SCAN predicts that a (001)-oriented surface of rock salt SnTe (d_slab = 16.0 Å) has an ionization energy of 4.2 eV. DFT (PBEsol) predicts that the (010) surface of ZrTiN2 (space group Pmmn) (8.8 Å film) has a mean distance to the nearest neighbour of 2.108 Å, a distance between the film's outermost nuclei of 6.728 Å and a shortest distance between two atoms of 2.019 Å. r²SCAN+D4 gives a free-standing 2D crystal of indium selenide InSe (space group R3m) (1-layer slab) a theoretical band gap of 2.1 eV. When InSe (gamma, layered, R3m) is measured, the optical gap is 1.9 eV (few layers, 2 layers, photoluminescence). DFT (PBE) predicts that VO2(R) has a density of states within about 0.4 eV of the Fermi level of 0.545 states/eV per atom, a spin polarisation near the Fermi level of 85.40 % and a largest spin moment on one atom of 1.051 μB. DFT (PBE) gives the iron nickel boride Fe5Ni3B4 (space group Pm) a volume of 9 Å³ per atom. DFT (PBEsol) predicts that a (010)-oriented surface of rhenium antimonide ReSb4 (space group P-1) (d_slab = 12.9 Å) has a surface energy of 0.6 J/m². PBE+D3(BJ) gives a Se substitutional on S (Se_S) (next to 3 W) in ordered W0.5Mo0.5S2 (space group P-6m2) (1/16 substitution) a theoretical widest gap near the Fermi level of 0.772 eV and a theoretical gap between filled and empty levels of 0.772 eV. Experiment gives undoped W0.5Mo0.5S2 (alloy, P63/mmc) a band gap of 1.4 eV (photoluminescence at ambient conditions). r²SCAN+rVV10 predicts that Ge1 N2 Zn1 (space group R3m) has a formation energy of -0.2 eV per atom. DFT (PBEsol) predicts that O9 Ru1 Sr3 Ti1 Zr1 (space group P3m1) has a magnetic moment of 0.1 μB per atom. DFT-LDA predicts that the neutral F interstitial (F_i) in ordered Na0.5Li0.5AlSe2 (space group C2221) (pure-element reservoirs, 32-atom supercell) (remark: doubtful: it includes the strain energy of another functional's geometry) has a formation energy of -2.9 eV. MS2 predicts that C5 Si4 Ta1 (space group P3m1) has a density of states within about 0.4 eV of the Fermi level of 0.208 states/eV per atom. r2SCAN meta-GGA gives YScInN3 (space group Imm2) (remark: doubtful) a hole mass (harmonic mean over directions) of 0.626 m_e. PET-OMat-S (machine-learned potential) gives the neutral H interstitial (H_i) in scandium nitride ScN (space group I4/mmm) (+1.6% biaxial (001) strain, 32-atom supercell, N-rich conditions) a formation energy of 0.8 eV. MACE-MPA-0+D3(BJ) (machine-learned potential) gives Mo1 Se1 Te1 (space group P-3m1) a formation energy of -0.5 eV per atom. DFT (PBE) predicts that a free-standing 2D crystal of ordered Sb2Se1.5Te1.5 (space group C2/m) (number of layers: 2) has an ionization energy of 4.8 eV. rev-vdW-DF2 predicts that a free-standing 2D crystal of zirconium tungsten titanium selenide Zr2WTiSe8 (space group C2/m) (1-layer slab) has a mean distance to the nearest neighbour of 2.592 Å, a height between the outermost atoms of 3.296 Å, a lattice constant a of 7.160 Å and a lattice constant b of 12.41 Å. DFT (PBE) predicts that a neutral missing Ge atom (v_Ge) (site 1 of 6) in Ge6 Si1 (space group C2/m) (Si-rich case, periodic cell with 42 atoms) (remark: doubtful) has a formation energy of 2.5 eV. MACE-MPA-0 (machine-learned potential) predicts that the (001) surface of rock-salt LaSe (space group Fm-3m) (9.2 Å film) has a surface energy of 0.5 J/m². MACE-MPA-0 (machine-learned potential) gives a (11-20)-oriented surface of ordered LiTa0.5Nb0.5O3 (space group R-3) (d_slab = 7.7 Å) a surface energy of 1.0 J/m². PW91 gives a sheet of InGaO2 a density of states within about 0.4 eV of the Fermi level of 0.119 states/eV per atom. DFT (PBE) gives the cesium platinum iodide Cs2PtI6 (space group Fm-3m) (remark: doubtful) a hole mass (harmonic mean over directions) of 1.014 m_e. PBE+D3(BJ) gives a sheet of HfSSe (space group P21/m) (2 layers) an electron affinity of 5.1 eV. HSE03 gives a (010)-oriented surface of As1 P1 Sn1 Zn1 (space group Cc) (d_slab = 4.1 Å) an ionization energy of 5.6 eV. DFT (PBEsol) predicts that the tungsten molybdenum silicide W2MoSi6 (space group Fmmm) has a density of states within about 0.2 eV of the Fermi level of 0.080 states/eV per atom, a shear modulus (Hill average) of 197.2 GPa and a Young's modulus (Hill average) of 459.5 GPa.